DFT results

* Rb2NaCrF6 (space group Fm-3m): PBE+U net magnetic moment 0.30 μB/atom
* Sr5V2CrO10 (space group Cm): r2SCAN meta-GGA net magnetic moment 0.00 μB/atom
* FeCo2 (space group P-3m1): PW91 net magnetic moment 1.93 μB/atom
* RbMnPdF5 (space group Imma): r2SCAN meta-GGA net magnetic moment 0.00 μB/atom
* Fe3Co (space group P4/mmm): LDA (VWN) net magnetic moment 2.28 μB/atom; vs expt.: Fe3Co (phase not stated): saturation moment per atom 2.5 μB (approximate peak value of Fe-Co alloys near this composition)
* CrCuSeTe (space group P3m1): r2SCAN meta-GGA net magnetic moment 0.75 μB/atom
* TaCo2 (space group Fd-3m): r2SCAN meta-GGA net magnetic moment 1.00 μB/atom
* MnZrO3 (space group R-3), +1.6% axial strain along [1-100] at fixed cross-section: DFT (PBEsol) net magnetic moment 0.00 μB/atom
* triphylite (lithium ferrophosphate), (001) biaxial strain, ε = -0.5%: LAK net magnetic moment 0.57 μB/atom; vs expt.: unstrained LiFePO4 (orthorhombic olivine, Pnma): saturation moment per atom 0.6286 μB (single crystal, in a saturating field, 5 K, pulsed-field magnetization)
* MnS2 (manganese disulphide) (space group Pnnm), under uniaxial strain of -1.5% in the [100] direction: r2SCAN meta-GGA net magnetic moment 0.00 μB/atom
* Cr9GaGeSi (space group Pmm2): DFT (PBE) net magnetic moment 0.00 μB/atom
* MnHg2Ga2 (space group Fmmm), lattice fixed to that of MnHg2Sn2: DFT (PBE) net magnetic moment 0.28 μB/atom
* Ge2V2Te5 (space group P-3m1): rev-vdW-DF2 net magnetic moment 0.46 μB/atom
* CrAsSe4, 2D slab, +3% in-plane biaxial strain: DFT-LDA net magnetic moment 0.30 μB/atom
* TiIrAl2 (space group I4/mmm): DFT (PBEsol) net magnetic moment 0.33 μB/atom
* Fe2Ni2O (space group Cmmm): DFT (PBE) net magnetic moment 1.49 μB/atom